Nb$_\text{Ti}$ in C15 TiCo$_{2}$ (substitution level 1/8) was studied in r²SCAN+rVV10, where its ΔE$_{sub}$ equals 0.48 eV. Within r2SCAN meta-GGA, neutral V$_\text{Zr}$ in cubic FeZrF$_{6}$ (simulation box of 32 atoms) is found to have an avg. 1NN radial relaxation around the defect (+ outward, − inward) of 0.274 Å and a max. displacement of host atoms of 0.274 Å. Ta substituting for Mg in MgV2O4 (I41/amd) (1 in 4) was studied in r2SCAN meta-GGA (remark: not the ground state; doubtful: the cell's symmetry or starting geometry may have kept it from a lower structure), where its ΔE$_{sub}$ equals 2.50 eV. Within HSE06 hybrid DFT, Hg substituting for Au in KAuSe (Cmcm) (1 in 8) (remark: doubtful: it includes the strain energy of another functional's geometry) is found to have a ΔE$_{sub}$ of 1.19 eV. The (100) face of orthorhombic SrCo$_{2}$GeN (Cmcm) (slab thickness = 3.9 Å) was studied in vdW-DF3-opt2 (remark: doubtful: it includes the strain energy of another functional's geometry), where its γ$_{surf}$ equals 1.48 J m⁻². Neutral H$_\text{i}$ in hexagonal BaAu$_{4}$In$_{6}$ (P$\bar{6}$m2) (simulation box of 33 atoms) was studied in r²SCAN+D3(BJ)-ATM+SOC, where its DOS within ~0.4 eV of E$_{F}$ equals 0.339 states/eV per atom. Within DFT (PBEsol), the (11$\bar{2}$0) face of trigonal CaIn$_{2}$Ge$_{2}$ (P$\bar{3}$m1) (slab thickness = 4.4 Å) is found to have a γ$_{surf}$ of 0.72 J m⁻². Neutral Rh$_\text{Bi}$ in rhombohedral RhBiS$_{2}$ (R$\bar{3}$m) (28-atom cell, chemical potentials of the pure elements) was studied in r2SCAN meta-GGA, where its formation energy equals -0.13 eV. Within DFT-LDA, the (10-11) surface of Sc3Zr2N4 (R-3m) (11.0 Å film) (remark: doubtful: it includes the strain energy of another functional's geometry) is found to have a γ$_{surf}$ of 2.96 J m⁻². The (0001) face of Ni3Ti-type TiPt$_{3}$ (slab thickness = 4.5 Å) was studied in HSE06 hybrid DFT, where its workfunction equals 5.48 eV. In experiments on TiPt3 (Pm-3m), the work function is 5.02 eV (single crystal, (111) face, ultraviolet photoelectron spectroscopy). Within BEEF-vdW, Al$_\text{Si}$ in orthorhombic Hf$_{2}$PdSi$_{2}$ (Immm) (substitution level 1/16) is found to have a ΔE$_{sub}$ of 0.88 eV. Within DFT (PBEsol), neutral V$_\text{As}$ in rhombohedral Al$_{2}$PAs (R$\bar{3}$m) (simulation box of 32 atoms) is found to have a DOS within ~0.4 eV of E$_{F}$ of 0.244 states/eV per atom. Within r2SCAN meta-GGA, neutral V$_\text{Zr}$ (next to 3 Ni, 6 Si and 5 Zr) in monoclinic Zr$_{4}$NiSi$_{4}$ (C2/m) (27-atom cell, chemical potentials of the pure elements) is found to have a formation energy of 4.04 eV. tetragonal Al$_{4}$NPAs$_{2}$ (I$\bar{4}$2m) was studied in rSCAN, where its m$_{e}$* equals 0.23 mₑ. Neutral V$_\text{Al}$ (next to 1 As and 3 Sb) in trigonal Al$_{4}$P$_{2}$AsSb (P3m1) (simulation box of 72 atoms) was studied in M11, where its highest spin moment of any atom equals 0.172 μ_B. hexagonal WSi2 (P6222) was studied in HSE06 hybrid DFT, where its theoretical maximum gap around the Fermi energy equals 0.421 eV and its theoretical gap between the highest occupied and lowest unoccupied levels equals 0.421 eV. In experiments on WSi2 (hexagonal, P6222), the band gap is 0.4 eV (film, from temperature dependence of resistivity, resistivity versus temperature). Rb2RuCl4Br2 (I4/mmm) was studied in DFT (PBEsol) (remark: without LO-TO splitting), where its top zone-centre optical mode equals 325 cm^-1. A (100)-oriented slab of Fe$_{2}$CoPdNi$_{2}$ (approximately 11 Å thick, indexed in the unit cell of the ordered structure) was studied in HSE06 hybrid DFT, where its workfunction equals 4.03 eV. The (100) face of tetragonal SrRhCoAs$_{2}$ (I$\bar{4}$m2) (slab thickness = 3.9 Å) was studied in HSE06 hybrid DFT, where its theoretical energy gap equals 0.00 eV. The (010) face of orthorhombic MgPb$_{2}$SSe$_{2}$ (Imm2) (slab thickness = 11.8 Å) was studied in TASK, where its electron affinity (EA) equals 2.33 eV. Within r2SCAN meta-GGA, Zr substituting for La in LaPdSn (Pnma) (1 in 8) is found to have a DOS within ~0.4 eV of E$_{F}$ of 0.610 states/eV per atom. Within SCAN, Bi$_\text{Ru}$ in tetragonal Ru$_{2}$Al$_{3}$ (I4/mmm) (substitution level 1/10) (remark: doubtful: the average over energy may be far from the value at the Fermi level itself, and can even change the other way) is found to have a DOS within ~0.4 eV of E$_{F}$ of 0.282 states/eV per atom. Within SOGGA, the (100) surface of BaMnRhP2 (I-4m2) (5.9 Å film) (remark: doubtful: it includes the strain energy of another functional's geometry) is found to have a γ$_{surf}$ of 1.52 J m⁻². The (110) face of tetragonal RuPtNi$_{2}$Al$_{4}$ (P4mm) (slab thickness = 10.6 Å) was studied in DFT (PBEsol), where its γ$_{surf}$ equals 1.78 J m⁻². cubic cesium hexafluorotitanate (Fm$\bar{3}$m) was studied in HISS+SOC, where its theoretical minimum direct energy gap equals 8.457 eV. Within HSE06 hybrid DFT, rhombohedral YScCS (R3m) is found to have a theoretical energy gap of 0.38 eV. Within DFT (PBEsol), the (11$\bar{2}$0) face of rhombohedral CoPdNi$_{2}$ (R3m) (slab thickness = 5.1 Å) is found to have a DOS within ~0.2 eV of E$_{F}$ of 1.426 states/eV per atom, a spin polarization P close to the Fermi level of -75.14 % and a highest spin moment of any atom of 1.978 μ_B. Se$_\text{S}$ (site 1 of 3) in wurtzite-stannite Cu$_{2}$CdSiS$_{4}$ (substitution level 1/16) was studied in HSE06 hybrid DFT (remark: doubtful: it includes the strain energy of another functional's geometry), where its ΔE$_{sub}$ equals 0.27 eV. Within DFT-LDA, Ru2Pd2SbAs (P-4m2) is found to have a theoretical energy gap of 0.00 eV. Within r2SCAN meta-GGA, the (11-20) surface of Au2SbTe (R-3m) (8.1 Å film) is found to have a workfunction of 4.87 eV. PuSb (Fm-3m) was studied in MGGAC, where its net magnetization equals 2.50 μB per atom. When it is measured, the saturation moment per atom is 0.34 μB (single crystal, 5 K, SQUID magnetization). Within HSE06 hybrid DFT, the (10$\bar{1}$1) face of rhombohedral Ca$_{4}$S$_{3}$ (R$\bar{3}$m) (slab thickness = 3.4 Å) is found to have a theoretical energy gap of 0.00 eV.